Benchmark for KNi2S2 (I4/mmm)

Lattice constant a. Calculations give 3.826 Å with GGA-PBE, 3.793 Å with r²SCAN and 3.739 Å with GGA-PBEsol. Measurements give 3.791 Å (diffraction) and 3.792 Å (300 K, synchrotron X-ray powder diffraction).

Lattice constant c. Calculations give 12.58 Å with GGA-PBE, 12.28 Å with GGA-PBEsol and 12.4 Å with r²SCAN. Measurements give 12.829 Å (diffraction) and 12.819 Å (300 K, synchrotron X-ray powder diffraction).

Band gap. Calculations give 0.00 eV with vdW-DF3-opt1, 0.00 eV with r²SCAN+rVV10, 0.00 eV with GGA-PBE, 0.00 eV with r²SCAN, 0.00 eV with WC, 0.00 eV with MS-PBEl, 0.00 eV with GGA-PBEsol, 0.00 eV with vdW-DF-cx, 0.00 eV with PBEsol+DMFT, 0.00 eV with HSE, 0.00 eV with LDA and 0.00 eV with PBEsol+SOC. In the lab it is 0 eV (a metal, no gap).

Volume. Calculations give 17.29 Å³/atom with vdW-DF-cx, 18.48 Å³/atom with GGA-PBE, 17.17 Å³/atom with GGA-PBEsol, 17.11 Å³/atom with vdW-DF3-opt1, 18.49 Å³/atom with SevenNet-l3i5 (machine-learned potential), 16.3 Å³/atom with LDA, 18.02 Å³/atom with r²SCAN, 17.41 Å³/atom with r²SCAN+rVV10 and 18.13 Å³/atom with PET-OMat-S (machine-learned potential). Measurements give 18.44 Å³/atom (diffraction).